Simulation summary

[PBE] indium phosphide (InP), thin (110)-oriented layer, roughly 12 Å in thickness, outermost P sites occupied by N: electron affinity = 4.49 eV
[r²SCAN] silver sulfide (Ag2S) [P43212, No. 96], (100) surface plane, thickness t = 8.9 Å: mean distance to the nearest neighbour = 2.448 Å, distance between the film's outermost nuclei = 7.770 Å, shortest distance between two atoms = 2.374 Å
[PBE] ordered W0.5Mo0.5S2 [Pmma, No. 51]: theoretical smallest direct gap = 1.430 eV [experimental value: W0.5Mo0.5S2 (alloy, P63/mmc): smallest direct gap = 1.86 eV (300 K, A exciton transition energy, exciton binding not added)]
[PBE+D3(BJ)] ordered InSe0.5S0.5 [P3m1, No. 156], 2D sheet, number of layers: 1 (remark: doubtful): electron affinity = 4.56 eV
[LDA] MoSi2-type AlAu2, (001) surface plane, thickness t = 17.4 Å: density of states within about 0.2 eV of the Fermi level = 0.268 states/eV per atom
[r²SCAN] zirconium silicate (ZrSiO4) [C2, No. 5], Ga_Si center, Ga doping level: 25%: lattice constant a = 10.08 Å, lattice constant b = 4.113 Å, lattice constant c = 9.903 Å, mean distance from the doped site to its 4 nearest neighbours = 1.837 Å, change in volume per atom = 4.811 %
[PBE] GaAlP2 [P-4m2], neutral H interstitial, 32-atom cell, from the pure elements (remark: doubtful: it includes the strain energy of another functional's geometry): defect formation energy = 2.00 eV
[MACE-MPA-0 (machine-learned potential)] ordered Cd0.5Zn0.5S0.5Se0.5 [P3m1, No. 156], Ga_Cd center (next to 1 S and 3 Se), 1 in every 8 substituted: substitution energy = 0.08 eV
[EAM (force field)] Fe2PdPt [Pmmm, No. 47]: shear modulus (Hill average) = 57.68 GPa, Young's modulus (Hill average) = 156.9 GPa
[PBEsol] L12 FeNi3 [Pm-3m], neutral Fe-on-Ni antisite, 32-atom cell, Ni-rich: defect formation energy = 0.53 eV
[PBE] ordered Sr0.5Ca0.5Br2 [R-3m, No. 166], (11-20) surface plane, thickness t = 5.2 Å: mean distance to the nearest neighbour = 2.926 Å, distance between the film's outermost nuclei = 3.034 Å, shortest distance between two atoms = 2.862 Å
[PET-OMat-S (machine-learned potential)] HfSi5N8 [I-4], neutral N vacancy (next to 3 Si), 28-atom cell, from the pure elements: defect formation energy = 4.34 eV
[SevenNet-l3i5 (machine-learned potential)] germanium nitride (Ge3N4) [I-43d, No. 220], F_i^{0} center, nitrogen-rich, 28 atoms/cell: defect formation energy = 1.03 eV
[PBEsol] dicopper antimonide (Cu2Sb) [P4/nmm, No. 129], (100) surface plane, thickness t = 9.9 Å: work function = 4.63 eV
[optB88-vdW] germanium (Ge), (001) surface plane, hydrogen-terminated film, 9.9 Å thick (remark: doubtful: it includes the strain energy of another functional's geometry): surface energy relative to the bulk and H2 molecules = 0.593 J/m²
[PBEsol] AuPd, thin (11-20)-oriented layer, ~8 Å thick ({110} of the parent cubic lattice), outermost Pd replaced by Pt: mean distance to the nearest neighbour = 2.717 Å, height between the outermost atoms = 7.083 Å, distance from a replaced site to the nearest atom of the rest of the film = 2.659 Å
[revTPSS] AlAs3GaIn [P3m1, No. 156], (11-20) surface plane, thickness t = 6.2 Å: electron affinity = 4.80 eV
[PBE] ordered GaP0.5As0.5 [Pmc21, No. 26], (110) surface plane, thickness t = 6.9 Å: ionization potential = 5.14 eV
[PBEsol] ordered Hf0.5Zr1.5CSi [Pm, No. 6] (remark: doubtful: the cell and its end members may not have kept one structure): energy of mixing from Zr2CSi and Hf2CSi in the Pmc21 structure = -0.307 meV/atom
[HSE06@PBE] HfO2 [P42/nmc], (100) surface, 9.0 Å film: theoretical band gap = 4.76 eV [experimental value: HfO2 (phase not stated): band gap = 6.0 eV (gate oxide)]
[PBEsol] Al2Mg3O6 [R3m, No. 160], Vac_Al^{0} center (6-fold site), 44 atoms per supercell: net spin moment of the cell = 3 μB, largest spin moment on one atom = 0.435 μB
[LDA] hexagonal zinc telluride [P63mc, No. 186], As_Te center, 1 in every 18 substituted: theoretical widest gap near the Fermi level = 1.354 eV, theoretical gap between filled and empty levels = 0.000 eV [experimental value: ZnTe (P63mc): band gap = 2.3 eV (nanostructure, micro-photoluminescence of single nanowires at room temperature)]
[PBEsol] CoPdSi2 [P21, No. 4], (001) surface plane, thickness t = 9.2 Å: work function = 4.82 eV
[PBEsol] KBi2 [I41/amd], Sr substituting for K, under +3.6% of biaxial strain in the (001) plane, 6.25% Sr: lattice constant a = 6.922 Å